GaIn5Se6 (Cm, monoclinic) by SevenNet-l3i5+D3(BJ) (machine-learned potential) -> volume 28.9 Å³/atom
SrCdGeTe4 (P-42m) by PET-OMat-S+D3(BJ) (machine-learned potential) -> shear modulus (Hill average) 13.58 GPa, Young's modulus (Hill average) 34.75 GPa, elastic constant C11 38.02 GPa, elastic constant C12 19.73 GPa, elastic constant C13 17.85 GPa, elastic constant C33 50.70 GPa
ZnCdS2 (P-4m2, tetragonal), neutral Cd-on-Zn antisite, 32-atom cell, from the pure elements by PBE -> formation energy 0.33 eV
Ga2NiPt (P4/mmm, tetragonal), (110) face, 4.2 Å film by LDA (remark: doubtful) -> density of states within about 0.2 eV of the Fermi level 0.592 states/eV per atom
ZnHgSeTe (P3m1, trigonal), (11-20) face, 4.3 Å film by r2SCAN -> ionization energy 5.87 eV
monteponite (CdO) by SevenNet-l3i5 (machine-learned potential) -> volume 13.7 Å³/atom; vs measured: volume 12.94 Å³/atom (diffraction)
Ga2AsSb (Pmm2, orthorhombic), neutral Ga vacancy (next to 3 As and 1 Sb), 24-atom cell, from the pure elements by PET-OMat-S (machine-learned potential) -> formation energy 2.45 eV
MgCdZn2O4 (P2/m) by HSE06@PBE -> computed band gap 2.24 eV